Formula, Space group, Case, Theory, Remark, Result, experiment
LaVO4, P21/c, -, rVV10, -, volume per atom 14 Å³ per atom, "volume = 13.90 Å³/atom (293 K, diffraction)"
olivine-type Cd2GeO4, Pnma, on the r2SCAN structure, "G0W0@r2SCAN, plus r2SCAN's shift by spin-orbit coupling", -, computed band gap 3.2 eV, band gap = 3.15 eV (indirect)
geikielite (MgTiO3), No. 148, -, r²SCAN, -, computed band gap 4.0 eV, band gap = 3.7 eV (geikielite)
GdNi, No. 63, -, r²SCAN, -, cohesive energy 4.64 eV/atom, -
Nd3Te4, I-43d, -, MS2, -, a 9.417 angstrom, a = 9.43 Å (Th3P4 type)
orthorhombic LuFeO3, No. 62, -, HSE06+D3, -, volume per atom 11 Å³ per atom, volume = 10.94 Å³/atom (diffraction)
NaNO2, No. 44, -, HSE06+D3, the highest polar mode's, Γ-point TO mode frequency 1436 1/cm, -
BaSi2O5, Pnma, -, BLYP, -, computed direct band gap 4.93 eV, -